| Compound | Symmetry | System | observed | Theory | Remark | Result |
|---|---|---|---|---|---|---|
| Ag3As11 | Cm | +1% biaxial strain parallel to (001) | - | DFT-HSE06 | - | wavenumber of the lowest-lying optical phonon at the Brillouin zone centre (negative if imaginary) 37.69 cm⁻¹ |
| AgCuAl2S4 | I-42m | - | - | PBEsol+D3(BJ) | - | mean atomic volume 19 Å³/atom |
| Ge4SSe2Te | P2/m | - | - | M06-SX | - | computed minimum direct energy gap 0.194 eV |
| La2Y2O4TeSe | Amm2 | +1% biaxial strain in the (001) plane | - | LC-ωPBE | - | computed minimum direct energy gap 7.514 eV |
| GaAlNP | P3m1 | pressure: 1.5 GPa | - | DFT-PBEsol | without LO-TO splitting | ω_max(Γ) 671 cm⁻¹ |
| Ga3Al2N5 | R3m | - | Al0.4Ga0.6N (alloy, wurtzite, P63mc): band gap = 4.22 eV (film, 295 K, optical transmission) | DFT-HSE06 | - | computed Eg 3.8 eV |
| NbTe2Br2 | P-1 | - | - | HSE06+D3(BJ) | - | computed minimum direct energy gap 1.043 eV; GH 19.16 GPa; VRH-averaged elastic modulus E 48.15 GPa; isotropic Poisson ratio (VRH) 0.256 |
| NaIn3P2Te2 | P-4m2 | -3% biaxial strain parallel to (001) | - | DFT-PBEsol | - | strain energy 10.90 meV/atom; avg. in-plane stress (+ = tension) -1.954 GPa |
| Ti2NbV2Fe | C2/m | ε_biax = -4.5% in the (100) plane, all other strains zero | - | DFT-r2SCAN | - | strain energy 82.95 meV/atom; avg. in-plane stress (+ = tension) -21.69 GPa |
| MgBeGe2As4 | I-4 | - | - | DFT-PBEsol | - | elastic stiffness constant C13 49.04 GPa; elastic stiffness constant C33 100.7 GPa; elastic stiffness constant C44 44.79 GPa; isotropic Poisson ratio (VRH) 0.274; longitudinal wave velocity of the polycrystalline aggregate 4.965 km s⁻¹; speed of sound (shear waves, polycrystal) 2.771 km s⁻¹ |
| In2BAs2Sb | Imm2 | - | - | WC | doubtful: the gap is so narrow that the bands may be crossed or inverted | computed Eg 0.0 eV |
| Sc4Cu3 | R-3m | - | - | SevenNet-l3i5 (machine-learned potential) | without LO-TO splitting | ω_max(Γ) 234 cm⁻¹ |
| Mg3GaO | Pm-3m | - | - | DFT-PBEsol | - | ΔHf -1.0 eV atom⁻¹ |
| SrSnS3 | R-3c | - | - | PBEsol+D3 | - | computed Eg 0.3 eV |
| AlN | P42/mnm | - | AlN (wurtzite, P63mc): band gap = 6.2 eV (300 K, direct) | DFT-HSE06 | - | computed Eg 5.2 eV |
| GaIn3As4 | P2/m | pressure: 3 GPa | - | DFT-PBEsol | without LO-TO splitting | ω_max(Γ) 204 cm⁻¹ |
| CeSnO4 | P4/mmm | -4.5% biaxial strain parallel to (001) | - | DFT-r2SCAN | - | strain energy 77.14 meV/atom; avg. in-plane stress (+ = tension) -23.88 GPa |
| Ag2VPO6 | C2/m | at 4 GPa | - | vdW-DF-cx | - | computed minimum direct energy gap 1.808 eV |
| BaSiO3 | R-3m | -4.5% uniaxial strain along [1-100] | unstrained BaSiO3 (amorphous): refractive index = 1.646 (at 589 nm) | r2SCAN+D4 | - | wavenumber of the lowest-lying optical phonon at the Brillouin zone centre (negative if imaginary) 114.2 cm⁻¹; ⟨ε∞⟩ 3.688; long-wavelength refractive index n∞ averaged over polarisation directions 1.920 |
| W3S2Se4 | P3m1 | - | - | r2SCAN+rVV10 | - | wavenumber of the lowest-lying optical phonon at the Brillouin zone centre (negative if imaginary) 15.12 cm⁻¹ |
| Cs2Li4AsSb | Pmm2 | - | - | DFT-PBEsol | - | me* 0.22 mₑ |
| AgCu2SbTe4 | I-42m | - | - | DFT-r2SCAN | without LO-TO splitting | ω_max(Γ) 172 cm⁻¹ |
| GePb3C3Sn | Amm2 | - | - | BEEF-vdW | - | ΔHf 1.2 eV atom⁻¹ |
| AuTi2As3 | P-4m2 | - | - | DFT-PBEsol | - | elastic stiffness constant C33 203.2 GPa; elastic stiffness constant C44 16.38 GPa; isotropic Poisson ratio (VRH) 0.359 |
| Nb4S7Se | Cm | - | - | r2SCAN+D3(BJ) | - | electronic density of states near the Fermi level (within about 0.4 eV) 0.632 states/eV per atom |
| Mg5S2SeTe2 | Cm | - | - | DFT-r2SCAN | - | mass density 3.154 g cm⁻³; ⟨dNN⟩ 2.538 angstrom; lattice parameter a 14.21 angstrom; b-axis lattice constant 4.272 angstrom; unit cell dimension c 10.44 angstrom; angle between the a and c axes of the conventional cell 120.3 degrees |
| HgZn3S3Te | R3m | - | - | Stillinger-Weber (force field) | - | mean atomic volume 23 Å³/atom |
| Sc4GeO8 | C2/m | - | - | r2SCAN+rVV10 | doubtful | hole effective mass mh* harmonically averaged over directions 6.435 mₑ |
| InGaAl4Sb6 | P3m1 | - | - | DFT-HSE06 | - | computed minimum direct energy gap 0.784 eV |
| HfPtS4 | P-3m1 | +2% biaxial strain parallel to (0001) | - | DFT (LDA) | - | wavenumber of the lowest-lying optical phonon at the Brillouin zone centre (negative if imaginary) 32.10 cm⁻¹ |
| BaPtPb3 | I4mm | - | - | MACE-MPA-0 (machine-learned potential) | - | ΔHf -0.4 eV atom⁻¹ |
| Rh4Zn3Al | I4/mmm | - | - | DFT-r2SCAN | without LO-TO splitting | ω_max(Γ) 313 cm⁻¹ |